DFT results

α-Ga₂O₃ (0001) surface [R3̄c], thickness t = 9.0 Å / LDA / ionisation energy 7.1 eV
SiP, two-dimensional structure / SCAN / ionisation energy 6.1 eV
ordered Sr₀.₅Ca₀.₅CdBr₄, two-dimensional structure / LDA / ionisation energy 7.6 eV
Sn2PbSeTe2 [P3m1], (11-20) surface, 8.8 Å film / PBEsol / ionisation energy 4.6 eV
GeSc₂Se₂Te₂ (100) surface [Imm2], thickness t = 8.4 Å / LDA / ionisation energy 4.8 eV
CdGePAs [R3m], (11-20) surface, 8.1 Å film / r²SCAN / ionisation energy 5.0 eV
PbF4 [I4/mmm], sheet, 3 layers / PBE0@PBE (remark: doubtful: the k-points may have missed a band edge, or a crossing of bands) / ionisation energy 12.9 eV
2H-Si₀.₅Ge₀.₅ (112̄0) surface, 9.9 Å layer with hydrogen surface passivation / PBE0@PBE / ionisation energy 5.3 eV
CdPbSeTe (112̄0) surface [R3m], thickness t = 6.4 Å / PBE / ionisation energy 4.9 eV
Ba2CaMoO6 [Fm-3m], (110) surface, 8.8 Å film / PBEsol / ionisation energy 5.2 eV
Al₂GaSb₂As (100) surface [Imm2], thickness t = 4.3 Å / PBE+D3 / ionisation energy 5.0 eV
B1 AlN (110) surface, thickness t = 21.5 Å / LAK / ionisation energy 4.7 eV [observed: AlN (P63mc): ionisation energy = 9.5 eV (air-exposed epitaxial film, unchanged after sputter and anneal, synchrotron ARUPS)]
GaAs (110) surface, thickness t = 16.0 Å / AM05 / ionisation energy 4.8 eV [observed: ionisation energy = 5.5 eV (zinc blende, single crystal, (110) face, cleaved in UHV)]
α-GeS, two-dimensional structure, 2 layers thick / rev-vdW-DF2 / ionisation energy 5.1 eV [observed: GeS (orthorhombic (GeS-type, Pnma)): ionisation energy = 5.7 eV (photoemission)]
VScAs₂Br₂ [Pm], two-dimensional structure, 2 layers thick / rev-vdW-DF2 (remark: doubtful) / ionisation energy 5.2 eV
PbF₂ (001) surface [P2₁2₁2₁], thickness t = 4.0 Å / PW91 / ionisation energy 6.6 eV
Ga4AlP5 [R3m], (11-20) surface, 7.7 Å film / vdW-DF-cx / ionisation energy 5.3 eV
SnS₂ (001) surface [Fd3̄m], thickness t = 7.9 Å / r²SCAN / ionisation energy 6.2 eV [observed: SnS2 (2H polytype, hexagonal layered, P-3m1): ionisation energy = 6.44 eV (single crystal, (001) face, 300 K, XPS valence band and secondary electron cut-off)]
SnCdSb₂ (112̄0) surface [R3m], thickness t = 9.4 Å / PBEsol / ionisation energy 4.5 eV
alpha-Li₃Sb (0001) surface, thickness t = 8.3 Å / PBE / ionisation energy 3.1 eV [observed: Li3Sb (α, Na3As type, P63/mmc): ionisation energy = 3.9 eV (photoemissive threshold)]
monoclinic In₂Ge₂O₇ (110) surface, thickness t = 5.3 Å / PBE / ionisation energy 7.4 eV
Zn5Se4Te [R3m], (11-20) surface, 6.0 Å film / SCAN / ionisation energy 5.7 eV
MgSiO₃ ilmenite (112̄0) surface, thickness t = 9.4 Å / HSE06@PBE / ionisation energy 8.1 eV
B₃AlN₄ (112̄0) surface [P3m1], thickness t = 5.4 Å / LDA / ionisation energy 5.8 eV
Sc₂Se₂Te, two-dimensional structure / PBEsol / ionisation energy 5.6 eV
hexagonal BiNa₃ (0001) surface [P6₃/mmc], thickness t = 9.6 Å / r²SCAN / ionisation energy 2.9 eV
ordered GaSe₀.₅S₀.₅ [C2/m], two-dimensional structure, 1 ML / rev-vdW-DF2 / ionisation energy 6.2 eV
Hf₂PSe₂Cl, two-dimensional structure / r²SCAN+rVV10 (remark: doubtful) / ionisation energy 5.3 eV
CSi₂ (100) surface [Imm2], thickness t = 9.7 Å / BLYP / ionisation energy 5.1 eV
ordered MoSe₀.₅STe₀.₅, two-dimensional structure / PBE (remark: doubtful) / ionisation energy 5.1 eV
ordered HfSe₁.₅S₀.₅ [Cm], two-dimensional structure, 2 layers thick / PBE0@PBE / ionisation energy 6.4 eV
alpha-quartz GeO2 [P3221], (0001) surface, 9.5 Å film / rSCAN / ionisation energy 8.7 eV